When Co<sub>4</sub>Fe<sub>4</sub>Mn in I4/mmm, No. 139 is calculated with MACE-MPA-0 (machine-learned potential) (remark: without LO-TO splitting), the highest optical phonon frequency at Γ is 211 1/cm.
We ran CHGNet 0.3.0 (machine-learned potential) on F<sub>6</sub>MoSr in R-3, No. 148 and found that its lowest q = 0 optical phonon frequency ν<sub>opt</sub> (minus sign if imaginary) is 26.39 1/cm.
We ran HSE06 on F<sub>5</sub>MnNaRb in Pmmm, No. 47 and found that its atomic volume is 17.4 Å^3/atom.
When Pb3HgSe4 in P4/mmm is calculated with LDA, the formation energy from the elements is -0.41 eV per atom.
We ran r2SCAN+rVV10 on cubic double perovskite Ba<sub>2</sub>O<sub>6</sub>WZn (in the Sr<sub>2</sub>ZnWO<sub>6</sub> lattice) and found that its electron effective mass is 1.46 mₑ.
When La<sub>2</sub>NbO<sub>8</sub>Ta in C2, No. 5 (biaxially strained by -2.25% in the (100) plane, cell otherwise fixed) is calculated with SevenNet-l3i5 (machine-learned potential), the strain energy per atom is 12.07 meV atom⁻¹ and the average in-plane stress (σ<sub>xx</sub> + σ<sub>yy</sub>)/2 (tensile > 0) is -6.505 GPa.
When SrCaY4O8 in F-43m is calculated with MS1, the directionally averaged hole effective mass (harmonic mean) is 1.646 mₑ.
We ran r2SCAN+D3(BJ) on Bi<sub>2</sub>S<sub>3</sub>Sb<sub>2</sub>Te<sub>3</sub> in Pm, No. 6 and found that its theoretical E<sub>gap</sub> is 0.25 eV.
When InSbTe<sub>2</sub> in R-3m, No. 166 is calculated with r2SCAN, the a-axis length is 4.477 Å, the lattice parameter c is 22.21 Å, the crystallographic density D<sub>x</sub> is 6.356 g cm⁻³ and the average nearest-neighbor distance ⟨d<sub>NN</sub>⟩ is 3.153 Å.
We ran PBEsol on CuFe in P4/mmm, No. 123 and found that its net magnetic moment μ is 1.25 μ_B/atom. Experimentally, CuFe (alloy, Fm-3m) has a saturation moment per atom of 1.162 μB (0 K, saturation magnetization).
When MgTlO6Cl in P312 is calculated with r2SCAN, the elastic constant C<sub>33</sub> is 193.6 GPa, the elastic constant C<sub>44</sub> is 16.74 GPa, the ν (Hill average) is 0.365, the polycrystalline P-wave velocity is 5.362 km/s, the shear sound speed (polycrystalline) is 2.473 km/s and the elastic Debye temperature θ<sub>D</sub> is 374.3 K.
We ran MACE-MPA-0 (machine-learned potential) on AlCu<sub>2</sub>In<sub>5</sub>P<sub>4</sub>S<sub>4</sub> in I-42m, No. 121 and found that its elastic constant C<sub>44</sub> is 38.69 GPa, its ν (Hill average) is 0.320, its polycrystalline P-wave velocity is 4.921 km/s, its shear sound speed (polycrystalline) is 2.530 km/s and its elastic Debye temperature θ<sub>D</sub> is 294.6 K.
When SnIBr2 in C2/m is calculated with HSE06+D3, the theoretical min. direct gap is 3.050 eV and the directionally averaged hole effective mass (harmonic mean) is 2.483 mₑ.
When MoO<sub>6</sub>V<sub>2</sub> in P-31m, No. 162 (+3.6% isotropic strain within the (0001) plane) is calculated with PBEsol, the theoretical E<sub>gap</sub> is 0.00 eV.
When Ge<sub>3</sub>Si in C2/m, No. 12 is calculated with r2SCAN, the a-axis length is 25.98 Å, the b-axis length is 3.971 Å, the lattice parameter c is 6.863 Å, the crystallographic density D<sub>x</sub> is 4.634 g cm⁻³, the average nearest-neighbor distance ⟨d<sub>NN</sub>⟩ is 2.409 Å and the lattice angle β of the conventional cell is 95.00 °.
When Cs2HgPo2 in C2/m is calculated with PBEsol, the atomic volume is 51.3 Å^3/atom.
We ran PBEsol on MnPt<sub>7</sub> in I4/mmm, No. 139 (+2.25% uniaxial strain parallel to [001]) (remark: doubtful: the k-mesh, or the interpolation on it, may be too coarse) and found that its a-axis length is 5.487 Å, its lattice parameter c is 7.918 Å, its average nearest-neighbor distance ⟨d<sub>NN</sub>⟩ is 2.744 Å, its shortest Mn–neighbor distance in the first coordination shell is 2.744 Å and its d<sub>max</sub> from Mn to its first coordination shell is 2.772 Å.
We ran LDA on AgCo in P4/mmm, No. 123 and found that its net magnetic moment μ is 0.85 μ_B/atom.
We ran PBEsol on MoNbTaW in P4<sub>2</sub>22, No. 93 and found that its N(E) within ~0.4 eV of E<sub>F</sub> is 0.705 states/eV per atom, its Voigt–Reuss–Hill shear modulus is 87.61 GPa, its E<sub>VRH</sub> is 235.1 GPa, its highest zone-center phonon frequency of the computed cell is 247.4 1/cm, its relative energy vs. F-43m ordering is -1.652 meV atom⁻¹ and its ν (Hill average) is 0.342. In experiments on MoNbTaW (alloy, Im-3m), the Young's modulus is 220 GPa (296 K, static compression test).
We ran PBEsol on CoLiMgPb in F-43m, No. 216 and found that its theoretical E<sub>gap</sub> is 0.00 eV.
When Ba5Ga5Sn in P-6m2 (+2.4% biaxial strain in the (0001) plane, other dimensions held) is calculated with PET-OMat-S (machine-learned potential), the strain energy per atom is 6.793 meV atom⁻¹ and the average in-plane stress (σ<sub>xx</sub> + σ<sub>yy</sub>)/2 (tensile > 0) is 1.271 GPa.
When CuF<sub>6</sub>Mo in P6<sub>3</sub>/mmc, No. 194 is calculated with TM, the net magnetic moment μ is 0.12 μ_B/atom.
When Ti2Fe7 in Fmmm is calculated with PBEsol, the spin polarization near E<sub>F</sub> is 4.34 %.
When rutile O<sub>2</sub>Sn (-0.8% uniaxial strain parallel to [110]) is calculated with r2SCAN, the atomic volume is 12.0 Å^3/atom. Experimentally, unstrained O2Sn (P42/mnm) has a volume of 11.92 Å³/atom (diffraction).